According to r²SCAN, boric oxide (Cmcm, #63) has a bulk modulus B0 of 51 GPa. Measurements on B2O3 (amorphous, glass) find a bulk modulus of 14.2 GPa (ultrasonic). According to HSE06+D3, Sn2Na2Rb2Sb2BrCl (P-3m1, #164) has an E_f of -0.99 eV atom⁻¹. According to HSE06, CuPS (P31, #144) (carriers: electrons) has a smallest HSE06 direct gap between the first and second conduction bands near the band edge (up to 5 eV) of 0.01 eV and a limited density-of-states mass md for electrons with the HSE06 hybrid functional of 1.30 m_0. According to r²SCAN, Fe2CoAs2P4 (P21/c) has a bulk modulus B0 of 170 GPa. At the r²SCAN level, the CuLiSi (2 1 0) surface (Pnma, #62) shows an E_vac − EF of 3.01 eV. According to r²SCAN, double perovskite barium indium niobate has a bulk modulus B0 of 157 GPa. According to Boltzmann equation in PET-OMat, on a structure that the potential relaxed and DFT didn't, VCuO2 (R-3m, #166) (temperature: 300, grain: 50) has a direction-averaged lattice thermal conductivity at room temperature from the phonon BTE with a machine-learning interatomic potential of 16.10 W m-1 K-1, a highest principal lattice thermal conductivity at room temperature from the Peierls–Boltzmann equation with a machine-learned force field of 22.57 W m-1 K-1, a LTC in the most thermally resistive direction at room temperature from the phonon Boltzmann equation with MLIP force constants of 12.87 W m-1 K-1, a lattice thermal conductivity anisotropy ratio κ_max/κ_min at room temperature (BTE, machine-learned potential) of 1.75, an isotopically pure mean κL at room temperature (MLIP, BTE) of 16.20 W m-1 K-1 and a MLIP-predicted mean relative line width of the phonon modes at room temperature from the Peierls-Boltzmann equation of 4.64 %. At the r²SCAN level, Ni6SbO8 (Fm-3m, #225) shows a bulk modulus B0 of 161 GPa. According to r2SCAN+rVV10, ScAgS2 (P-3m1, #164) has a rigidity modulus of 24 GPa and a Young's modulus E of 64 GPa. According to HSE06+D3, Bi2PbTe2Se2 (Pnma, #62) has a computed bandgap of 0.86 eV. According to r²SCAN, CuAu-ordered AlGaAs2 (P-4m2, #115) (temperature: 300) has a LTC in the direction of easiest heat flow at room temperature from the phonon Boltzmann equation at the r2SCAN level of 45.70 W m-1 K-1, an isotopically pure average lattice thermal conductivity at room temperature (r2SCAN, BTE) of 44.28 W m-1 K-1, a four-phonon scattering rate of heat-carrying phonons normalized to their total rate at room temperature (Boltzmann equation, r2SCAN functional) of 10.3 %, a phonon MFP at 50% of cumulative κL at room temperature from the Boltzmann transport equation with r2SCAN of 245.3 nm, a κL along a at room temperature (BTE, r2SCAN) of 45.70 W m-1 K-1 and a lattice contribution to the thermal conductivity along b at room temperature (Boltzmann transport, r2SCAN meta-GGA) of 45.70 W m-1 K-1. Measurements on Al0.5Ga0.5As (alloy, F-43m) find a thermal conductivity of 11 W/(m K) (alloy). At the r2SCAN+U level, Cu2Lu2O5 (Pna21, #33) shows a net magnetization of 0.00 μB per atom. According to r²SCAN, Sc4O3N (R-3m, #166) has a rigidity modulus of 131 GPa and a Young's modulus E of 320 GPa. At the r2SCAN+U level, K2CuO2 (Immm) shows a rigidity modulus of 28 GPa and a Young's modulus E of 72 GPa. According to r2SCAN's bands with HSE06's correction to the gap (with spin-orbit coupling), molybdenum ditelluride (R-3m, #166) (temperature: 600, carriers: electrons, doping: 19) has a computed SOC-corrected band gap of 1.24 eV. When MoTe2 (2H, P63/mmc) is measured, the band gap is 0.86 eV (300 K, near-infrared transmission in diamond anvil cell). At the HSE06 level, Ga2Rh4O9 (P-3c1) shows a computed bandgap of 2.89 eV.